crystal  space group  expt.  functional  remark  result
silica  R32, #155  SiO2 (P42/mnm): optical gap 8.75 eV (single crystal, 290 K, optical absorption threshold); SiO2 (phase not stated): density 2.66 g/cm³ (specific gravity)  r2SCAN0  -  computed least direct gap 8.69 eV; density 2.11 g/cm³
NaGe2N3  Cmc21  -  r2SCAN meta-GGA  -  magnetic moment 0.0 μB/atom
AlTiSc₂Ge  P4mm, #99  -  DFT (PBE)  -  magnetic moment 0.0 μB/atom
C15 YFe2  Fd-3m  ordered moment 1.77 μB (cubic, for Fe, from net magnetization and neutron Y moment), saturation moment per atom 0.967 μB (cubic, magnetization)  r2SCAN meta-GGA  -  largest atomic moment 2.58 μB; magnetisation 0.86 T; size of the spin polarisation at Fermi level 75 %; lead of parallel spins over the best other order 54.1 meV per magnetic atom
Gd₂N₂H  Cm, #8  -  r2SCAN meta-GGA  -  magnetic moment 0.0 μB/atom
Sn₂AuCsSb  I4mm, #107  -  r2SCAN meta-GGA  -  volume 30 Å³/atom
MoWF₆  P2/c, #13  -  r2SCAN+U  -  magnetic moment 0.0 μB/atom
InPtY  P6̄2m, #189  -  r2SCAN, at 300 K with vibrations  -  volume at 300 K with vibrations by r2SCAN 21.92 Å³ per atom
VScC₂  P6̄m2, #187  -  r2SCAN meta-GGA  -  density 4.67 g/cm³; cohesive energy 6.61 eV/atom; states at Fermi level 0.37 per eV per atom
TlGaTe2  I4/mcm  volume 30.48 Å³/atom (diffraction)  HSEsol  -  volume 30 Å³/atom
LiNaGeS₃  P3₁, #144  -  HSE06 hybrid DFT  -  computed band gap 3.4 eV
potassium trimolybdate  C2/c, #15  -  G0W0 with the Bethe-Salpeter equation (from r2SCAN)  -  computed optical gap by G0W0 and the Bethe-Salpeter equation 3.66 eV; energy of the lowest direct exciton by G0W0 and the Bethe-Salpeter equation 3.67 eV; computed binding energy of the exciton that the optical gap counts 2.10 eV
Cd₃Zn₃B₄O₁₂  R3, #146  -  r2SCANh  -  formation energy -2.0 eV/atom
InLi₃  Fm3̄m, #225  -  the RPA on formation and cohesion (on PBEsol's orbitals)  -  cohesive energy by the RPA 1.93 eV per atom
Mn₃O₅  P1̄, #2  -  r2SCAN+U  the magnetic order is undecided  largest atomic moment 3.47 μB; magnetisation 1.55 T; size of the spin polarisation at Fermi level 100 %; lead of parallel spins over the best other order 2 meV per magnetic atom
MgBa₂B₆O₁₂  R3̄m, #166  -  G0W0 with the Bethe-Salpeter equation (from r2SCAN)  -  energy of the lowest direct exciton by G0W0 and the Bethe-Salpeter equation 7.69 eV; computed binding energy of the exciton that the optical gap counts 1.09 eV
BiAu₂U₂  I4/mmm, #139  -  DFT (PBE)  -  largest atomic moment 0.84 μB; magnetisation 0.21 T; size of the spin polarisation at Fermi level 67 %; lead of parallel spins over the best other order 8 meV per magnetic atom
BaRaSe₂  R3̄m, #166  -  r2SCANh  -  magnetic moment 0.0 μB/atom
CoMgLa₂O₆  R3̄, #148  -  r2SCAN+U  -  volume 11 Å³/atom
potassium hexafluoroniobate  Fm3̄m, #225  KNbF6 (P-4c2): volume 16.85 Å³/atom (diffraction)  r2SCAN meta-GGA  -  volume 24 Å³/atom
AgCaBr₃  R3̄, #148  -  optB86b-vdW  -  formation energy -1.4 eV/atom
scheelite-type lithium scandium tetrafluoride  -  -  HSE06 hybrid DFT  -  computed band gap 8.8 eV
Fe₄BaO₇  P6₃/m, #176  -  r2SCAN+U  -  computed least direct gap 2.42 eV
barium germanate  Cmcm, #63  -  HSE06 hybrid DFT  -  computed band gap 5.0 eV